{"compound": "InSe", "space_group": "No. 12", "system": "+1% [100] uniaxial strain", "method": "HSE06+D3", "longest Se–X distance (X = first-shell neighbor) [Å]": 2.676, "mean transverse strain ε_trans [%]": -1.021}
{"compound": "AgBGeSe4", "space_group": "No. 82", "method": "DFT (r2SCAN)", "E_onset (α = 10 μm⁻¹) [eV]": 2.018, "optical reflectivity at a wavelength of 589 nm [%]": 35.24, "refractive index at a wavelength of 589 nm": 3.790, "k at 589 nm": 0.683, "refractive index at a wavelength of 193 nm": 1.897, "k at 193 nm": 1.935}
{"compound": "Al4CO4", "space_group": "No. 36", "method": "DFT (r2SCAN)", "E_onset (α = 10 μm⁻¹) [eV]": 5.669, "optical reflectivity at a wavelength of 589 nm [%]": 8.332, "refractive index at a wavelength of 589 nm": 1.812, "k at 589 nm": 0.000, "refractive index at a wavelength of 193 nm": 2.276, "k at 193 nm": 0.397, "lab value": "Al4CO4 (orthorhombic): refractive index 2.01 (at 589 nm, greatest principal value)"}
{"compound": "Pb2SnSiP4", "space_group": "No. 82", "method": "r2SCAN+rVV10", "hole conductivity effective mass (directional harmonic mean) [mₑ]": 0.491}
{"compound": "RaCr2Bi2", "space_group": "No. 139", "method": "DFT (PBEsol)", "remark": "not the ground state", "average volume per atom [Å^3/atom]": 29.4}
{"compound": "Ti5Ta", "space_group": "No. 38", "method": "DFT (r2SCAN)", "lattice parameter a [Å]": 4.683, "lattice parameter b [Å]": 3.006, "lattice constant c [Å]": 14.89, "ρ [g/cm³]": 6.656, "mean nearest-neighbour distance [Å]": 2.861}
{"compound": "MgTaCo4Ga2", "space_group": "P4/mmm", "method": "DFT (PBEsol)", "optical reflectivity at a wavelength of 589 nm [%]": 51.10, "refractive index at a wavelength of 589 nm": 3.231, "refractive index at a wavelength of 193 nm": 1.968}
{"compound": "Ta5CoRu5Pt", "space_group": "Imm2", "system": "+4.5% shear strain between [010] and [001]", "method": "hybrid DFT (HSE06)", "calculated band-gap energy [eV]": 0.00}
{"compound": "Mn2Al", "space_group": "I4/mmm", "system": "+0.5% biaxial strain in the (110) plane", "method": "DFT (r2SCAN)", "lattice parameter a [Å]": 2.777, "lattice constant c [Å]": 8.845, "ρ [g/cm³]": 6.663, "mean nearest-neighbour distance [Å]": 2.395, "min. Al–1NN distance [Å]": 2.509, "longest Al–X distance (X = first-shell neighbor) [Å]": 2.851}
{"compound": "MgNi4Ga3", "space_group": "No. 166", "system": "under 4 GPa pressure", "method": "DFT (r2SCAN)", "change in cell volume [%]": -2.473}
{"compound": "MnFe3PtNi", "space_group": "No. 25", "system": "under 2.5 GPa pressure", "method": "HSE12", "calculated band-gap energy [eV]": 0.00}
{"compound": "Ba3LaTa4Ir4", "space_group": "No. 107", "method": "DFT (PBEsol)", "average volume per atom [Å^3/atom]": 25.0}
{"compound": "Y2Si2Se7", "space_group": "No. 12", "method": "DFT (r2SCAN)", "ρ [g/cm³]": 4.184, "mean nearest-neighbour distance [Å]": 2.364, "lattice parameter a [Å]": 9.218, "lattice parameter b [Å]": 11.26, "lattice constant c [Å]": 6.152, "angle β between the conventional lattice vectors a and c [degrees]": 101.9}
{"compound": "O'3-NaNiO2", "system": "-0.75% biaxial strain parallel to (001)", "method": "DFT (r2SCAN)", "average volume per atom [Å^3/atom]": 9.6, "lab value": "unstrained NaNiO2 (C2/m): volume 9.98 Å³/atom (diffraction)"}
{"compound": "W2Co2NiRh", "space_group": "No. 5", "method": "DFT (PBEsol)", "average volume per atom [Å^3/atom]": 12.5}
{"compound": "SrHOCl", "space_group": "No. 186", "method": "MS-PBEl", "electron effective mass m* [mₑ]": 0.44}
{"compound": "Sb", "space_group": "No. 123", "method": "SevenNet-0 (machine-learned potential)", "average volume per atom [Å^3/atom]": 30.0, "lab value": "Sb (R-3m): volume 29.96 Å³/atom (4 K, diffraction)"}
{"compound": "W2GaC", "space_group": "No. 166", "method": "DFT (r2SCAN)", "near-Fermi-level density of states (DOS, window half-width ≈ 0.2 eV) [states/eV per atom]": 0.734, "average v_F [10⁵ m/s]": 3.721}
{"compound": "C3H5NTe2", "space_group": "No. 2", "system": "under 4 GPa pressure", "method": "PBEsol0", "calculated band-gap energy [eV]": 2.63}
{"compound": "Pt7Ni4", "space_group": "No. 2", "method": "PET-OMat-S (machine-learned potential)", "lowest q = 0 optical phonon frequency ν_opt (minus sign if imaginary) [cm⁻¹]": 64.32}
{"compound": "MnCo2Ga3", "space_group": "No. 123", "method": "DFT (PBEsol)", "formation energy per atom [eV/atom]": -0.27}
{"compound": "AlN", "space_group": "Fm-3m", "system": "+0.75% uniaxial strain along [001]", "method": "rVV10", "average volume per atom [Å^3/atom]": 8.6, "lab value": "unstrained AlN (P63mc): volume 10.43 Å³/atom (diffraction)"}
{"compound": "Cr2NbVO8", "space_group": "No. 47", "system": "at the lattice parameters of Ti2NbVO8", "method": "DFT (LDA)", "near-Fermi-level density of states (DOS, window half-width ≈ 0.4 eV) [states/eV per atom]": 0.396, "spin polarization near E_F [%]": 82.01, "maximum spin magnetic moment on a single atom [Bohr magnetons]": 2.362}
{"compound": "WCu4", "space_group": "No. 166", "method": "DFT (r2SCAN)", "ρ [g/cm³]": 11.45, "mean nearest-neighbour distance [Å]": 2.546, "lattice parameter a [Å]": 2.639, "lattice constant c [Å]": 31.61, "Cu-site bond length averaged over the 12 nearest neighbours [Å]": 2.605}